Calculated properties

formula	symmetry	case	theory	remark	maximum zone-center phonon frequency (no LO-TO splitting) [cm⁻¹]	expt.
aluminium monoxycarbide	I-42d	-	r2SCAN	without LO-TO splitting	830	-
BaAuMg2Si	I4mm	-	HSE06	without LO-TO splitting	283	-
Mg2Si	Fm-3m	at 3 GPa	PBEsol	without LO-TO splitting	307	Mg2Si (Fm-3m) at ambient pressure: highest zone-centre phonon 267 cm⁻¹ (at 300 K)
Ru3CdSiGe	I4/mmm	on the lattice of Ru3ZnSiGe	PBEsol	without LO-TO splitting	376	-